First-principles data

Within DFT-LDA, As2 In5 N1 P2 [#160] (-0.8% biaxial strain in the (0001) plane) is found to have a calculated energy band gap of 0.0 eV. Within optPBE-vdW, B2 Co1 Mo2 [#71] is found to have a calculated energy band gap of 0.0 eV. Al3 N1 P2 [#119] was studied in DFT (PBEsol), where its V/N equals 16 Å3/atom. Measurements on Hf1 S2 (1T, P-3m1) find a highest zone-centre phonon of 340.2 cm⁻¹ (300 K, Raman scattering). Hf1 S2 [#166] was studied in rev-vdW-DF2 (remark: without LO-TO splitting), where its highest optical phonon frequency at Γ equals 325 cm⁻¹. As1 Ca2 Na2 P1 [#115] was studied in PET-OMat-S (machine-learned potential), where its ΔEf equals -0.8 eV atom⁻¹. Ag2 F4 In1 K1 [#6] was studied in r2SCAN meta-GGA (remark: without LO-TO splitting), where its highest optical phonon frequency at Γ equals 362 cm⁻¹. In3Al3Sb2As4 [P3m1] was studied in HSE06 hybrid DFT, where its calculated lowest direct bandgap equals 0.860 eV. Within r2SCAN meta-GGA, Al4 N3 P1 [#8] is found to have a ΔEf of -1.2 eV atom⁻¹. Within r2SCAN+rVV10, Cu1 O1 Se1 Y1 [#129] is found to have a CBM effective mass of 0.28 m_0. Within r2SCAN meta-GGA, In1 N2 Sc1 [#115] is found to have a ΔEf of -1.0 eV atom⁻¹. Within rev-vdW-DF2, Ba3 Se1 Te2 [#71] is found to have a lowest zone-center optical phonon frequency (negative if imaginary) of 56.81 cm⁻¹. When unstrained C3 Lu2 N6 (R-3c) is measured, a = 6.267, c = 29.367 Å (293 K, diffraction). C3 Lu2 N6 [#167] (+1.6% uniaxial strain along [1-100]) was studied in r2SCAN meta-GGA, where its length of lattice vector c equals 29.41 Å, its ρ equals 4.646 g/cc, its mean distance to the closest neighbouring atom equals 1.413 Å, its shortest N nearest-neighbour distance equals 1.221 Å, its longest N bond length in the first coordination shell equals 1.222 Å and its average transverse strain equals -0.522 %. Within r2SCAN meta-GGA, Ge1 Si2 Sn1 [#156] (-1% biaxial strain in the (10-10) plane) is found to have a V/N of 24 Å3/atom. Within r2SCAN meta-GGA, Ag3 K1 Se4 Sn1 [#215] is found to have a ρ of 4.571 g/cc, a mean distance to the closest neighbouring atom of 2.685 Å, a length of lattice vector a of 6.617 Å and an average Sn-site bond length (4 nearest neighbors) of 2.530 Å. Within LMBJ, As1 Ca1 I1 Sr1 [#160] is found to have a calculated energy band gap of 2.1 eV. Within DFT (PBEsol), As1 Cd2 N3 Si2 [#5] is found to have a calculated energy band gap of 0.2 eV.